Calculated properties

compound & space group & system & method & remark & result & experiment \\
\hline
Pt2NiCo3 & C2/m & - & PET-OMat-S (machine-learned potential) & - & bulk modulus K 185 GPa & - \\
Pb2GeO4 (lead orthogermanate) & P21/c & - & B1WC & - & computed band-gap energy 3.78 eV & - \\
YNi2P2 & Fddd & - & BEEF-vdW & - & formation energy per atom -0.88 eV/atom & - \\
Ba2ZnSn & Imm2 & - & SCAN+rVV10 & doubtful: it includes the strain energy of another functional's geometry & formation energy per atom -0.49 eV/atom & - \\
MgCdS2 & P3m1 & - & HSE & - & me* 0.22 mₑ & - \\
BiSbTe3 & - & two-dimensional (2D) nanosheet, uniaxial strain εxx = +4%, x ∥ shortest lattice vector & HSEsol & - & ionisation energy 5.52 eV & - \\
Cr6GaGe & Pm-3 & (001) in-plane biaxial strain of +2.4% & DFT-LDA & - & DOS near EF (about ±0.2 eV) 0.795 states/eV per atom & - \\
CrWRh10 & Cm & on the lattice of CrWCo10 & HSE & - & computed band-gap energy 0.00 eV & - \\
Ni4In & Imma & - & HSE03 & - & DOS near EF (about ±0.2 eV) 0.397 states/eV per atom; electron spin polarization in an energy window around EF -32.33 %; maximum spin magnetic moment on a single atom 0.912 Bohr magnetons & - \\
Mn3FeRu12 & Im-3m & - & MACE-MPA-0 (machine-learned potential) & - & average volume per atom 13.5 Å³/atom & - \\
Rh4NiSi2 & R-3m & - & GGA-PBEsol & without LO-TO splitting & highest Γ-point phonon frequency 336 cm⁻¹ & - \\
CaEuFe4Si4 & Cmmm & - & SCAN+rVV10 & - & electron spin polarization in an energy window around EF 2.00 %; maximum spin magnetic moment on a single atom 6.450 Bohr magnetons & - \\
NbRuGe & P-6m2 & - & WC & - & lowest Γ-point phonon frequency excluding acoustic modes (imaginary reported as negative) 117.8 cm⁻¹ & - \\
Cd3MnS3Se & Amm2 & +1% biaxial strain in the (001) plane & MACE-MPA-0 (machine-learned potential) & - & average volume per atom 26.2 Å³/atom & - \\
PbSnTeSe & Pmm2 & - & HSE & - & computed band-gap energy 0.27 eV & - \\
SrPbH2O2ClBr & P3m1 & - & r²SCAN & - & me* 0.51 mₑ & - \\
Ag2Cu2O3 & I41/amd & P = 9 GPa & GGA-PBEsol & doubtful & average volume per atom 12.2 Å³/atom & Ag2Cu2O3 (I41/amd) at ambient pressure: volume 13.22 Å³/atom (diffraction) \\
NaScTe2 & R-3m & - & r²SCAN & - & me* 0.63 mₑ & - \\
Pt4CoNi & P4/nmm & +3% shear strain between [110] and [001] & GGA-PBEsol & - & computed band-gap energy 0.00 eV & - \\
MgBe4SSe4 & R3m & biaxially strained by +3% in the (10-10) plane, cell otherwise fixed & r²SCAN & - & computed band-gap energy 2.60 eV & - \\
Ba2NiF6 & P-3m1 & - & r2SCAN+SOC & - & maximum spin magnetic moment on a single atom 1.743 Bohr magnetons; largest orbital moment magnitude on any atom 0.085 Bohr magnetons & Ba2NiF6 (tetragonal, I4/mmm): ordered moment 1.9 μB (for Ni, 4.2 K) \\
AgAuNiSb & P3m1 & - & HSE & without LO-TO splitting & highest Γ-point phonon frequency 238 cm⁻¹ & - \\
Ta2Nb2CrN5 & P-6m2 & - & PET-OMat-S (machine-learned potential) & - & formation energy per atom -1.00 eV/atom & - \\
BaTiS3 (barium titanium trisulfide) & P3m1 & - & r²SCAN & - & cell length a 4.359 Å; c-axis length 7.211 Å; crystallographic density Dx 3.937 g cm⁻³; average distance from each atom to its closest neighbor 2.589 Å & - \\
NaTiS2 & P-3m1 & - & PET-OMat-S (machine-learned potential) & - & bulk modulus K 54 GPa & - \\
Nb10Mo & C2/m & - & GGA-PBEsol & - & average volume per atom 17.3 Å³/atom & - \\
Hg4Sn4PNAs6 & P1 & - & GGA-PBEsol & doubtful: the result may have an error that comes from the set-up or the analysis & d_avg (Hg site to first-shell neighbours) 2.542 Å & - \\
C2H3AgClN & P21/m & P = 4.5 GPa & DFT-LDA & - & computed band-gap energy 2.90 eV & - \\
VMn2 & Fd-3m & - & WC & doubtful: it includes the strain energy of another functional's geometry & formation energy per atom -0.12 eV/atom & - \\
Sc5PdSi4 & P4/mmm & - & GGA-PBEsol & doubtful: the cell's symmetry or starting geometry may have kept it from a lower structure; without LO-TO splitting & highest Γ-point phonon frequency 280 cm⁻¹ & - \\
CuAg3V4O12 & Immm & +1.5% biaxial strain in the (001) plane & GGA-PBEsol & - & strain energy 5.574 meV per atom; average in-plane stress (σxx + σyy)/2 (tensile > 0) 6.278 GPa & - \\
Zr2Au4Mg3 & P-3m1 & - & r²SCAN & - & formation energy per atom -0.52 eV/atom & - \\